SevenNet-l3i5 (machine-learned potential) predicts that Fe3Ni5 (space group Cmmm) has a ΔHf of -0.09 eV atom⁻¹.

GGA-PBEsol predicts that Co9ZnGa2 (space group P4/mmm) (at 4 GPa) has a volume change of -1.817 %.

LDA gives MgGa2SnN4 (space group Pmm2, no. 25) (remark: doubtful: it includes the strain energy of another functional's geometry) an energy relative to the I-42m ordering of 46.89 meV atom⁻¹.

r²SCAN predicts that Fe2As2TeSe (space group P-1) (remark: doubtful) has an electron effective mass of 1.97 mₑ.

r²SCAN+D3(BJ) predicts that C7H4F2Se (space group P2_1/m, no. 11) (remark: doubtful) has an electron effective mass of 1.62 mₑ.

r²SCAN gives beta-BiFeO3 (space group Pnma) (at 6 GPa) (remark: not the ground state) a net spin moment of 1.00 μ_B/atom. Measurements on BiFeO3 (perovskite) find a saturation moment per atom of 0.01 μB (in a saturating field, 5 K, weak ferromagnetism of canted antiferromagnet, epitaxial film, SQUID magnetometry).

GGA-PBEsol gives K3Rb3H4F2 (space group C2) an isotropic aggregate VS of 2.135 km s⁻¹ and an elastic Debye temperature θD of 249.0 K.

rVV10 predicts that C5H12Cl2N4OZn (space group P-1, no. 2) has a V/N of 10.3 Å³ per atom. As measured, it has a volume of 11.14 Å³/atom (100 K, diffraction).

GGA-PBEsol predicts that Pt3Cu4 (space group R3m, no. 160) (+1% biaxial strain parallel to (0001)) has a DOS near EF (about ±0.2 eV) of 0.519 states/eV per atom, a strain energy of 3.230 meV atom⁻¹ and a mean in-plane stress σ∥ (positive = tensile) of 3.788 GPa.

r²SCAN+D3(BJ) gives VZrPt2S8 (space group P3m1, no. 156) (under 1.5 GPa pressure) a volume change of -3.675 %.

mBEEF gives Bi3NbO7 (space group C222_1, no. 20) (remark: doubtful: it includes the strain energy of another functional's geometry) a ΔHf of -1.83 eV atom⁻¹.

HSE06 predicts that Sr2IrO4 (distrontium iridium tetroxide) (space group P4/mmm, no. 123) (remark: doubtful: differences from other cells or methods may come from unequal k-meshes, smearings or other settings) has a maximum local spin moment of 1.284 μB. In the lab, Sr2IrO4 (I41/acd) shows an ordered moment of 0.3 μB (for Ir).

GGA-PBEsol gives Pb3Zn3S2Te4 (space group P4mm) a V/N of 27.4 Å³ per atom.

TM gives NbAg5 (space group P4/mmm, no. 123) (at the lattice parameters of ZrAg5) a DOS near EF (about ±0.2 eV) of 0.554 states/eV per atom.

HISS predicts that Ni5AuIn2 (space group I4/mmm, no. 139) (remark: doubtful) has an electron spin polarization in an energy window around EF of 1.00 %, a G_VRH of 48.01 GPa, a Young's modulus E in the Hill approximation of 125.9 GPa, an elastic stiffness constant C11 of 155.5 GPa, an elastic stiffness constant C12 of 79.90 GPa and an elastic stiffness constant C13 of 93.15 GPa.

r²SCAN gives AgLiWO4 (space group C2) (C2 order) a V/N of 14.0 Å³ per atom.